1. Li2UO4 (I4/mmm): BLYP (remark: doubtful: it includes the strain energy of another functional's geometry) enthalpy of formation -2.78 eV atom⁻¹ [experiment: Li2UO4 (Pnma): formation enthalpy = -1968.2 kJ/mol (298.15 K)]
2. monoclinic InGaBAlP4 (Pm, No. 6): HSE V/N 19.2 Å³/atom
3. orthorhombic PtCs2STe (Imm2, No. 44): HSE highest Gamma-point phonon wavenumber of the calculated cell 300.9 cm^-1
4. Nb2Co (I4/mcm), +1.5% biaxial strain in the (110) plane: GGA-PBEsol DOS within ~0.2 eV of EF 0.900 states/eV per atom, E_strained − E_unstrained 5.082 meV atom⁻¹, ⟨σ∥⟩ (tension positive) 3.556 GPa
5. tetragonal ZnPbTe2 (P-4m2, No. 115): HISS calculated lowest direct bandgap 1.503 eV, orientationally averaged effective hole mass (harmonic average) 0.492 mₑ
6. tetragonal Ir6TiZr (P4/mmm, No. 123): DFT-LDA DOS within ~0.2 eV of EF 0.737 states/eV per atom
7. rock salt CaO (Fm-3m, No. 225), -3% uniaxial deformation along [110]: GGA-PBEsol V/N 13.3 Å³/atom [experiment: unstrained CaO (Fm-3m): volume = 13.95 Å³/atom (298 K, diffraction)]
8. RbBrF2 (R-3m): r²SCAN ε(0) 5.1